DFT results

| compound | symmetry | system | method | remark | result | expt. |
|---|---|---|---|---|---|---|
| Ca5As3 | P6_3/mcm, #193 | point defect Sr_Ca (14-fold site), site fraction 1/20 | GAM | doubtful: it includes the strain energy of another functional's geometry | substitution energy 0.2 eV | - |
| Hf3WAl8 | R3m, #160 | point defect Pb_Al (site 2 of 4), site fraction 1/32 | PET-MAD-S 1.6 (machine-learned potential) | - | substitution energy 2.8 eV | - |
| Ti4N5 | I4/m, #87 | (100) face, 6.6 Å slab | PET-OMAD-S (machine-learned potential) | - | surface energy 1.8 J/m2 | - |
| PdNiAuIn2 | P3m1 | - | BEEF-vdW | doubtful: it includes the strain energy of another functional's geometry | formation energy -0.2 eV/atom | - |
| RbAuSeS2 | C2/c, #15 | (100) face, 12.1 Å slab | r2SCAN | - | surface energy 0.2 J/m2 | - |
| FeTi2Si2 | C2/m, #12 | (010) face, 7.5 Å slab | mBEEF | doubtful: it includes the strain energy of another functional's geometry | surface energy 2.3 J/m2 | - |
| Hf3Ta2S5Se5 | P3m1 | - | rVV10 | - | density of states within about 0.4 eV of the Fermi level 0.345 states/eV per atom | - |
| ScSeCl | Pmmn, #59 | - | LDA | doubtful | hole mass (harmonic mean over directions) 0.512 m_e | - |
| BaCdO2 | Pnma, #62 | (001) face, 11.9 Å slab | HSE06 | - | electron affinity 3.3 eV | - |
| Co3Ni | Pm-3m | (111) surface, 10.0 Å film | LDA | - | work function 5.1 eV | - |
| ScTiIrNi | F-43m | - | r2SCAN | - | density of states within about 0.2 eV of the Fermi level 0.797 states/eV per atom; mean Fermi velocity 3.442 10⁵ m/s | - |
| AsSeCl | C2/m | sheet, 1 layer | HSE12 | - | electron affinity 4.6 eV | - |
| cobalt phosphosulphide | P2_1/c, #14 | (100) face, 10.7 Å slab | SevenNet-l3i5 (machine-learned potential) | - | surface energy 0.6 J/m2 | - |
| Sr2AlNbO6 | Fm-3m | Ru substituting for Nb, 1 in 4 | PBEsol | - | net spin moment of the cell 3 μB | - |
| Ge6Si5C | Pm, #6 | point defect V_Si⁰ (site 1 of 5), 72-atom simulation cell | r2SCAN | doubtful: a label or description may not fit the structure that was computed | mean outward shift of the defect site's first shell of neighbours -0.484 Å | - |
| SrAg6Zn6 | C2/m | neutral Zn vacancy (site 1 of 3), 26-atom cell | GAM | - | density of states within about 0.4 eV of the Fermi level 0.351 states/eV per atom | - |
| InGaTe3 | Cmc2_1, #36 | - | HSEsol | doubtful | extinction coefficient at 193 nm 2.336 | - |
| arsenic(V) sulfide | C2/c, #15 | point defect Se_S (site 2 of 3), site fraction 1/20 | r2SCAN+D3(BJ) | - | lattice constant a 14.27 Å; lattice constant b 8.642 Å; lattice constant c 6.225 Å; mean distance from the doped site to its nearest neighbour 2.134 Å; change in volume per atom 0.708 % | - |
| Cs6Li6Fe6AsS11 | P1, #1 | - | HSE06 | doubtful | calculated widest gap near the Fermi level 1.157 eV | - |
| MgTiZn2 | Fm-3m, #225 | (110) face, 11.1 Å slab | LDA | - | density of states within about 0.2 eV of the Fermi level 0.697 states/eV per atom | - |
| Sc6GeTe5 | C2/m, #12 | - | PBEsol | - | elastic Debye temperature 294.8 K | - |
| Nb5WMn4 | P4/mmm | (101) surface, 6.0 Å film | PET-OMat-S (machine-learned potential) | - | surface energy 2.8 J/m2 | - |
| hcp Ag | P63/mmc | (10-11) surface, 4.4 Å film | PBEsol | - | density of states within about 0.2 eV of the Fermi level 0.317 states/eV per atom | - |
| Sc5IrPt4 | P4/mmm | (101) surface, 12.8 Å film | PBEsol | - | surface energy 2.0 J/m2 | - |
| BaHfV2O8 | P-3m1, #164 | point defect Mo_V, site fraction 1/6 | r2SCAN | - | net spin moment of the cell 0.981 μB; largest spin moment on one atom 0.137 μB | - |
| NbSnS3Se | Pm | - | r2SCAN+D3(BJ) | - | volume 23 Å³/atom | - |
| CaLa2RuO6 | P2_1/c, #14 | point defect Ag_Ca, site fraction 1/4 | r2SCAN | - | lattice constant a 5.675 Å; lattice constant b 5.943 Å; lattice constant c 9.896 Å; mean distance from the doped site to its 6 nearest neighbours 2.373 Å; change in volume per atom 0.333 % | - |
| aluminium | I4/mmm, #139 | (110) face, 16.0 Å slab | PBEsol | - | work function 4.3 eV | Al (fcc, Fm-3m): work function 4.3 eV ((110) face, ultraviolet photoemission) |
| Sr2Cu2CoO2Se2 | I4/mmm | (100) surface, 7.8 Å film | PBEsol | - | surface energy 0.8 J/m2 | - |
| BaMgPt2Al | I-4m2, #119 | point defect Pd_Pt, site fraction 1/10 | r2SCAN+rVV10 | - | density of states within about 0.4 eV of the Fermi level 0.432 states/eV per atom | - |
| lithium hexafluorotitanate | P-31m, #162 | - | PBEsol | - | elastic constant C13 39.97 GPa; elastic constant C33 128.7 GPa; elastic constant C44 42.75 GPa; Poisson's ratio (Hill average) 0.237 | - |
| MgZn2Al2 | I4/mmm | (100) surface, 11.6 Å film | HSE06 | - | calculated band gap 0.0 eV | - |